Computed values

Compound, Symmetry, Case, Functional, Remark, Result, experiment
tetragonal RbCu4Se3, #123, -, DFT-r2SCAN, -, mean atomic volume 20.2 Å3/atom, -
triclinic Sc2V3O8, #2, (010) surface, r2SCAN+U, -, ΔE_H* (anion site) -0.45 eV, -
orthorhombic W2Mo3Si3, #72, -, DFT-r2SCAN, -, theoretical density 10.80 g/cm^3; E_hull (compound itself excluded from the hull) 19 meV atom⁻¹; atomisation energy per atom 6.15 eV per atom; density of states at the Fermi level 0.47 per eV per atom, -
α-TeO2, P41212, -, HSEsol, -, computed VBM–CBM gap 4.17 eV, "band gap = 3.69 eV (powder, 295 K, diffuse reflectance)"
hexagonal RbMo3Te3, #176, -, DFT-r2SCAN, -, incompressibility 29 GPa, -
monoclinic Cd2InBi5, #12, (10-1) surface, r2SCAN+rVV10, perhaps lowered by a distortion, E_surf 0.35 J m⁻², -
Ti8C2N, C2/m, dilute Sr solute, DFT-r2SCAN, -, solution enthalpy ΔH_sol of strontium 4.22 eV; solution energy of Sr at the solubility limit 4.22 eV; lattice volume change per dissolved strontium atom 11.9 Å³, -
tetragonal Th2Cu2Sn, #127, (211) surface, DFT-r2SCAN, -, E_surf 1.23 J m⁻², -
kotulskite (palladium monotelluride), #194, (21-30) surface, DFT-r2SCAN, -, E_vac − E_F 4.88 eV, -
tetragonal YAgTe2, #113, -, "HSE06 with spin-orbit coupling where it matters, averaged at 300 K, over all directions", -, average effective mass of holes with the HSE06 hybrid functional 0.37 m₀, -
trigonal ordered In0.5Al0.5N, #156, (01-13) surface, DFT-r2SCAN, may be polar, E_surf 1.93 J m⁻², -
Cu2TcI6, R-3, -, r2SCAN+rVV10, -, net magnetization 0.00 Bohr magnetons per atom, -
cubic ordered Sr0.75Ca0.25O, #221, point defect Ca_i, "r2SCAN, against HSE06's band edges", -, "deepest defect energy level (above the VBM or below the CBM, whichever is closer) 0.81 eV", -
orthorhombic Sr3Hf2O7, #68, -, DD-RSH-CAM with spin-orbit coupling, -, "computed smallest vertical gap relative to the band gap E_g, both from DD-RSH-CAM 0.03 eV", -
tetragonal Zr2MoPd, #123, -, r2SCAN+rVV10, -, theoretical density 8.71 g/cm^3; E_hull (compound itself excluded from the hull) -8 meV atom⁻¹; atomisation energy per atom 6.01 eV per atom; density of states at the Fermi level 0.61 per eV per atom, -
triclinic Ag2HgGeSe2S2, #1, -, r2SCAN+rVV10, -, formation energy -0.26 eV per atom, -
monoclinic MgRuO4, #13, point defect Na_i, DFT-r2SCAN, "with one Mg atom pushed out of its site, may include the filling of a band", binding energy (BE) of one additional Na atom 1.78 eV; insertion voltage for a single Na atom 1.78 V, -
Mg3Nb2O8, C2/c, -, DFT-r2SCAN, -, mean atomic volume 11.0 Å3/atom, -
monoclinic InNb3O9, #15, -, r2SCAN+rVV10, -, mean atomic volume 17.3 Å3/atom, -
Tl4SiS4, Cc, -, r2SCAN+rVV10, -, theoretical density 6.67 g/cm^3; E_hull (compound itself excluded from the hull) -26 meV atom⁻¹; atomisation energy per atom 3.57 eV per atom, "Tl4SiS4 (monoclinic): density = 6.59 g/cm³ (calculated from lattice parameters, X-ray)"
wolframite-type indium orthovanadate, #13, -, DFT-r2SCAN, -, theoretical density 5.79 g/cm^3; E_hull (compound itself excluded from the hull) 57 meV atom⁻¹; atomisation energy per atom 5.30 eV per atom, InVO4 (phase not stated): density = 4.61 g/cm³ (crystalline phase)
tetragonal PuSn2, #141, -, DFT-r2SCAN, -, maximum magnetic moment on an individual atom 5.16 μ_B; magnetisation μ_0M 0.00 T; abs((N_↑ − N_↓)/(N_↑ + N_↓)) at E_F 0.00 %; energy gain of the FM state over the most stable alternative spin configuration -36 meV per magnetic atom, -
monoclinic CdAu2SnTe2Se2, #5, -, a search for surface states (r2SCAN+rVV10), -, computed band gap of the surface at the semilocal level 1.18 eV, -
monoclinic Cd3TeS2, #9, -, r2SCAN+rVV10, -, net magnetization 0.00 Bohr magnetons per atom, -
RbAsO2, Pbcm, -, DFT-r2SCAN, -, theoretical density 4.01 g/cm^3; E_hull (compound itself excluded from the hull) -38 meV atom⁻¹; atomisation energy per atom 3.94 eV per atom, -
MgPd2Au, Fm-3m, (110) surface, DFT-r2SCAN, -, E_surf 1.24 J m⁻², -
tetragonal Sr3Ru4O12, #139, -, DFT-r2SCAN, -, theoretical density 6.07 g/cm^3; E_hull (compound itself excluded from the hull) 57 meV atom⁻¹; atomisation energy per atom 5.21 eV per atom; density of states at the Fermi level 0.15 per eV per atom, -
triclinic Bi3SbO7, #2, -, DFT-r2SCAN, -, mean atomic volume 15.0 Å3/atom, volume = 14.88 Å³/atom (diffraction)
cubic NbV2, #227, -, DFT-r2SCAN, -, theoretical density 7.15 g/cm^3; E_hull (compound itself excluded from the hull) 14 meV atom⁻¹; atomisation energy per atom 5.31 eV per atom; density of states at the Fermi level 1.80 per eV per atom, -
monoclinic ordered GeTe0.2Se0.8, #8, -, r2SCAN+rVV10, -, incompressibility 38 GPa, -
luzonite-type In0.75Ga0.25As, #215, -, r2SCANh, -, formation energy -0.42 eV per atom, -
monoclinic Ga15CrSi16O48, #8, -, PBE0, the magnetic order is undecided, maximum magnetic moment on an individual atom 2.52 μ_B; magnetisation μ_0M 0.04 T, -